Computed values

With DFT-PBEsol, we obtain for Ag2CdPbTe4 in I-42m an elastic constant C33 of 49.95 GPa, an elastic constant C44 of 16.02 GPa, a Poisson's ratio (Hill average) of 0.382, a longitudinal speed of sound in a polycrystal of 2.981 km/s, a transverse speed of sound in a polycrystal of 1.303 km/s and an elastic Debye temperature of 135.7 K.
Calculations on Cd2ZnTe3 in Imm2, #44 with DFT-PBEsol yield a volume of 31.9 Å³ per atom.
When Bi2Te2Se (R-3m) is measured, the band gap is 0.3 eV (n-type). Calculations on tetradymite-type Bi2Te2Se in R-3m, #166 (+3% strain applied along the [1-100] axis) with HSE06+D3(BJ) yield a calculated band gap of 0.23 eV.
Calculations on ordered Sn0.25Si0.75 in Cmcm, #63 ((001) in-plane biaxial strain of -3%) with GFN1-xTB (tight binding) yield an energy relative to the unstrained cell of 19.25 meV/atom and a mean in-plane stress, positive in tension of -4.264 GPa.
Calculations on alpha-ThSi2-type LaSi2 in I41/amd with DFT (r2SCAN) yield a lowest optical phonon at the zone centre (negative if imaginary) of 106.6 cm⁻¹.
With PET-OMAD-S (machine-learned potential), we obtain for Nb6BiSb in Pm-3, #200 a formation energy of -0.18 eV per atom.
Calculations on Bi2O2S in Pnnm (+1% uniaxial strain along [001]) with optB88-vdW yield an energy relative to the unstrained cell of 0.661 meV/atom and a uniaxial stress, positive in tension of 1.218 GPa.
With mBEEF, we obtain for ScHfZr2 in P4/mmm, #123 a density of states within about 0.2 eV of the Fermi level of 1.423 states/eV per atom and a mean Fermi velocity of 3.238 10⁵ m/s.
With PET-OMAD-S (machine-learned potential), we obtain for HfMo3 in P4/mmm, #123 a shear modulus (Hill average) of 59.40 GPa, a Young's modulus (Hill average) of 162.2 GPa, an elastic constant C11 of 275.5 GPa, an elastic constant C12 of 188.3 GPa, an elastic constant C13 of 142.1 GPa and an elastic constant C33 of 315.8 GPa.
With v2-sregTM, we obtain for Hf2TiSe3Te3 in P3m1, #156 (+4.5% uniaxial deformation along [11-20], cell otherwise fixed) a density of states within about 0.2 eV of the Fermi level of 0.221 states/eV per atom.
With HISS+SOC, we obtain for CsSiS3 in P-1, #2 (constrained to the CsSiSe3 lattice) a calculated band gap of 4.15 eV.
Calculations on LuScB2O6 in R-3, #148 (-1% strain applied along the [0001] axis) with CAM-B3LYP (remark: without LO-TO splitting) yield a highest zone-center phonon frequency of 1267 cm⁻¹.
Measurements on unstrained KF (Fm-3m) find a volume of 19.11 Å³/atom (diffraction). With SCAN, we obtain for rocksalt potassium fluoride ((111) in-plane biaxial strain of +0.8%) a volume of 18.7 Å³ per atom.
Calculations on Rb3CdH5 in I4/mcm (+2.4% biaxial strain in the (001) plane, other dimensions held) with DFT-PBEsol yield a lowest optical phonon at the zone centre (negative if imaginary) of 26.98 cm⁻¹, a mean electronic relative permittivity of 3.169, a long-wavelength refractive index (mean over directions) of 1.780 and a birefringence (extraordinary less ordinary index) of 0.026.
Calculations on Sr2CaS3 in P-3m1, #164 with SOGGA yield a formation energy of -2.13 eV per atom.
Calculations on Sr4OSe3 in R-3m, #166 with DFT (r2SCAN) (remark: doubtful: differences from other cells or methods may come from unequal k-meshes, smearings or other settings) yield a static dielectric constant of 22.9.